Calculated properties

- LiNb (Pm-3m): SCAN formation energy 0.63 eV per atom
- Ga3PAs2 (P3m1): GFN1-xTB (tight binding) average volume per atom 23.5 Å³ per atom
- Cr2WNbN2 (P4/nmm): PBE lattice constant a 2.998 Å, unit cell dimension c 14.67 Å, crystallographic density Dx 10.29 g/cm3, mean NN distance 2.065 Å, d_min(N–first shell) 1.979 Å, longest N–neighbour distance in the first coordination sphere 2.305 Å
- IrRuO4 (Cmmm): MACE-MPA-0 (machine-learned potential) (remark: without LO-TO splitting) ω_max(Γ) 633 1/cm
- VTaO5 (P21/m), +2.25% shear, axes [100] and [010]: PBEsol (remark: doubtful) me* 3.66 m_0
- bcc Fe (Im-3m), +1.2% uniaxial strain along [001]: PBE average DOS within approximately ±0.2 eV of the Fermi level 0.932 states/eV per atom, average electron speed at the Fermi level 4.190 10⁵ m/s, spin polarization near the Fermi level 45.87 %, largest on-site spin moment 2.142 μB [measured: unstrained Fe (α, Im-3m): ordered moment = 2.175 μB (for Fe, 300 K, spin moment)]
- ordered In0.5GaAl0.5O3 (Cm), (001) in-plane biaxial strain of +1.6%: PBEsol average volume per atom 11.5 Å³ per atom
- SnGeO4 (I-4m2), +2.4% uniaxial strain along [001], other dimensions held: GW (G₀W₀@PBE) calculated E_gap 2.16 eV
- NbMnAs2 (P-3m1), biaxially strained by +2% in the (0001) plane, cell otherwise fixed: r2SCAN average DOS within approximately ±0.2 eV of the Fermi level 0.652 states/eV per atom, average electron speed at the Fermi level 3.368 10⁵ m/s, spin polarization near the Fermi level -39.05 %, largest on-site spin moment 3.370 μB
- Zn5S2SeTe2 (R3m): PBEsol formation energy -0.56 eV per atom
- GaSc4YN6 (Cmmm), (010) in-plane biaxial strain of -1.6%: r2SCAN longest Ga–neighbour distance in the first coordination sphere 2.255 Å, perpendicular strain ε⊥ along the (010) normal 1.089 %
- GaScO3 (R32): PBE me* 0.42 m_0
- LiLuH2F2 (R3m), at 8 GPa: AM05 average volume per atom 10.4 Å³ per atom
- γ-CuBr (F-43m): PET-OMAD-S (machine-learned potential) (remark: without LO-TO splitting) ω_max(Γ) 142 1/cm [measured: highest zone-centre phonon = 135 cm⁻¹ (77 K, inelastic neutron scattering)]
- B1 TaC, -2% axial strain in the [111] direction: rev-vdW-DF2 average volume per atom 11.0 Å³ per atom [measured: unstrained TaC (Fm-3m): volume = 11.04 Å³/atom (diffraction)]
- ordered AlSe0.5S0.5 (R3m): GW (G₀W₀@PBE) calculated Eg (direct) 3.574 eV
- ReMo3S6Se2 (P3m1): PBE+D3(BJ) average volume per atom 17.7 Å³ per atom
- AlCo2CuO4 (C2/m): PBE average DOS within approximately ±0.2 eV of the Fermi level 0.347 states/eV per atom
- PtTaS4 (P2/m), at 6 GPa: PBE+D3(BJ) average DOS within approximately ±0.2 eV of the Fermi level 0.586 states/eV per atom
- rhombohedral perovskite AlLaO3: PET-OMat-S (machine-learned potential) average volume per atom 11.1 Å³ per atom [measured: volume = 10.85 Å³/atom (diffraction)]
- ordered Hg0.25Mg0.75S0.75Se0.25 (P3m1): PET-OMat-S (machine-learned potential) average volume per atom 24.9 Å³ per atom
- CrVCl6, atomically thin sheet, uniaxially strained in-plane by +1%, normal to a shortest lattice vector, remaining dimensions unchanged: r2SCAN largest on-site spin moment 2.952 μB
- FeCoSi4 (R-3m), +1.2% uniaxial strain along [1-100]: PET-OMat-S (machine-learned potential) average volume per atom 13.1 Å³ per atom
- ZrGe2N4 (R3m), +3% uniaxial strain along [0001]: PBE (remark: doubtful) hole effective mass (harmonic mean over directions) 0.894 m_0
- W4S5Se3 (Pm), +1% biaxial strain in the (001) plane, other dimensions held: PBE+D3(BJ) me* 0.43 m_0
- Hf2SiN4 (I-42d): PBEsol average volume per atom 12.1 Å³ per atom
- CoCrS2I2, sheet, on the lattice of CoCrS2Br2: PBEsol mean NN distance 2.386 Å, distance between the outermost atomic planes 5.969 Å, mean bond length between the I site and its 2 nearest neighbours 2.621 Å
- Si4CGe3 (Amm2), +1.6% [010] uniaxial strain, lateral dimensions fixed: PBEsol strain energy 2.646 meV atom⁻¹, uniaxial stress σ (positive in tension) 2.975 GPa
- AlH3 (R-3c): PET-OMat-S+D3(BJ) (machine-learned potential) C44 52.91 GPa
- SnSb2S2Te2, atomically thin sheet, isotropic in-plane strain of -1%: PET-OMAD-S (machine-learned potential) (remark: without LO-TO splitting) ω_max(Γ) 240 1/cm
- cubic diamond (C): PBEsol lattice constant a 3.551 Å, crystallographic density Dx 3.563 g/cm3, mean NN distance 1.538 Å, d_min(C–first shell) 1.538 Å, longest C–neighbour distance in the first coordination sphere 1.538 Å [measured: a = 3.567 Å (diamond, 298 K, recovered after high-pressure laser heating, powder XRD), density = 3.51 g/cm³ (cubic)]
- zinc-blende GaAs (F-43m), +1.6% uniaxial strain along [110]: rSCAN average volume per atom 23.1 Å³ per atom [measured: unstrained GaAs (F-43m): volume = 22.59 Å³/atom (diffraction)]